First-principles data

PET-OMAD-S (machine-learned potential) run on cubic CHf₂ (Fd3̄m) finished: cell volume per atom = 16.2 A^3/atom
PET-OMat-S (machine-learned potential) run on rhombohedral Al₂InN₄Sc (R3m), +1% isotropic strain within the (0001) plane finished: cell volume per atom = 10.5 A^3/atom
DFT-LDA run on Zr4Si2CN (P-3m1), -0.75% biaxial strain in the (0001) plane finished: cell volume per atom = 15.0 A^3/atom
SG4 run on cubic perovskite strontium metasilicate, at 5 GPa finished: cell volume per atom = 9.6 A^3/atom; vs expt.: SrSiO3 (C2/c) at ambient pressure: volume = 14.87 Å³/atom (293 K, diffraction)
r²SCAN run on Ba2ScO3Cl (P4/nmm) finished: cell volume per atom = 18.8 A^3/atom
DFT-LDA run on orthorhombic Al₃C₂GaO₂ (Fmm2), -1.6% [010] uniaxial strain finished: cell volume per atom = 11.0 A^3/atom
GGA-PBEsol run on monoclinic AlGa₂InSb₄ (C2/m) finished: cell volume per atom = 24.3 A^3/atom
HSE run on tetragonal AlN₂Sc (P4/mmm), -2.4% isotropic strain within the (001) plane finished: cell volume per atom = 9.7 A^3/atom
HSE run on tetragonal Ag₂PbS₄Zn (I4̄) finished: cell volume per atom = 24.0 A^3/atom
MS-PBEl run on L12 Ni3Ge (Pm-3m) finished: cell volume per atom = 11.0 A^3/atom
vdW-DF2 run on rhombohedral Br₆In₂Pb (R3) finished: cell volume per atom = 39.5 A^3/atom
DFT-LDA run on tetragonal As₂GeSnTe₄Ti₄ (I4̄2m), at 6 GPa finished: cell volume per atom = 18.5 A^3/atom
r²SCAN run on monoclinic Cu₂TaTi (P2/m) finished: cell volume per atom = 14.7 A^3/atom
HSE run on monoclinic tungsten diarsenide (WAs₂) (C2/m) finished: cell volume per atom = 16.7 A^3/atom
GGA-PBEsol run on hexagonal Al₃Hf₂Ti₂ (P6/mmm) finished: cell volume per atom = 17.5 A^3/atom
r²SCAN run on monoclinic Cd₂MgTe₄Zn (Cm), -1.5% isotropic strain within the (010) plane finished: cell volume per atom = 32.6 A^3/atom
HSE run on monoclinic CoFeGa₂ (C2/m) (remark: doubtful: it relaxed to a cell whose proportions differ from the given one's by over 8%) finished: cell volume per atom = 13.0 A^3/atom
r²SCAN run on monoclinic Cd₃MgSe₄ (Cm) finished: cell volume per atom = 28.2 A^3/atom
GGA-PBEsol run on tetragonal AgNb₂ (P4/nmm) finished: cell volume per atom = 17.3 A^3/atom
optB86b-vdW run on tetragonal AuNbTi (P4/nmm), +2.4% [100] uniaxial strain finished: cell volume per atom = 17.3 A^3/atom
EAM (force field) run on Pt8NiPd (P4/m) finished: cell volume per atom = 14.5 A^3/atom
MACE-MPA-0 (machine-learned potential) run on trigonal Mo₄Ta₂W₃ (P3̄m1) finished: cell volume per atom = 16.3 A^3/atom
DFT-LDA run on tetragonal CaSnTe₂ (P4/mmm), -4.5% isotropic strain within the (001) plane finished: cell volume per atom = 27.8 A^3/atom
r²SCAN run on monoclinic GeSi₃ (P2/m), -0.5% isotropic strain within the (010) plane finished: cell volume per atom = 20.6 A^3/atom
HSE run on Cu2In2S3O (Cm) finished: cell volume per atom = 20.3 A^3/atom
PET-OMat-S (machine-learned potential) run on 2H delafossite copper(I) aluminate, -1% isotropic strain within the (112̄0) plane finished: cell volume per atom = 10.1 A^3/atom; vs expt.: unstrained CuAlO2 (P63/mmc): volume = 9.99 Å³/atom (diffraction)
PET-OMAD-S (machine-learned potential) run on AlGaN2 (P4/mmm) finished: cell volume per atom = 8.9 A^3/atom
HSE run on tetragonal Pd₇V (I4/mmm) finished: cell volume per atom = 14.6 A^3/atom
GGA-PBEsol run on hexagonal VZn₂ (P6/mmm) (remark: not the ground state; doubtful) finished: cell volume per atom = 13.4 A^3/atom
mBEEF run on monoclinic Br₂Cl₂CsOV (C2) finished: cell volume per atom = 32.2 A^3/atom
r2SCAN+SOC run on rhombohedral MoNbP₃Ta (R3) finished: cell volume per atom = 15.4 A^3/atom
optB86b-vdW run on cinnabar (HgS) (P3221) finished: cell volume per atom = 24.0 A^3/atom; vs expt.: volume = 23.55 Å³/atom (diffraction)